First-principles data

compound & symmetry & measured & functional & atomic volume [A^3/atom] \\
\hline
FeCoIr4 & Cmc21, orthorhombic & - & DFT (r2SCAN) & 13.4 \\
ScHf2Zr & Imm2, orthorhombic & - & DFT (r2SCAN) & 23.0 \\
ThGa & Pnma, orthorhombic & volume = 25.58 Å³/atom (diffraction) & DFT (r2SCAN) & 25.8 \\
Ni2RuRh & Cm, monoclinic & - & DFT (r2SCAN) & 12.1 \\